DFT results

Zr3O (No. 167) | DFT (PBE) | lattice constant a 5.659 Å | lattice constant c 15.63 Å | density 6.659 g/cm³ | mean distance to the nearest neighbour 2.275 Å | shortest distance from Zr to another atom 2.275 Å [measured: a = 5.63, c = 15.592 Å (diffraction)]
In3GaAs2Sb2 (No. 115) | DFT (PBE) (remark: doubtful) | elastic constant C44 29.96 GPa | Poisson's ratio (Hill average) 0.296 | Vickers hardness (empirical estimate) 3.135 GPa | longitudinal speed of sound in a polycrystal 3.667 km/s | transverse speed of sound in a polycrystal 1.973 km/s | elastic Debye temperature 207.8 K
PbSiAs2, 2D sheet | PBE+D3(BJ) | mean in-plane Young's modulus of the sheet 60.99 N/m
Sn2SSe (Pmn21) | r2SCAN+rVV10 | volume 26 Å³ per atom
Ta3NbSe10 (Pm) | DFT (PBEsol) | mean distance from the Se site to its first shell of neighbours 2.532 Å
Sn2SeTe (R-3m), at 6 GPa | PET-OMat-S (machine-learned potential) (remark: without LO-TO splitting) | top optical phonon 142 cm⁻¹
LaYAl2O6 (I-42m), -1.5% biaxial strain in the (001) plane | DFT-LDA | computed smallest direct gap 3.423 eV
BiAlO3 (R3m), +1.5% biaxial strain in the (0001) plane | HSE06@PBE | computed band gap 4.0 eV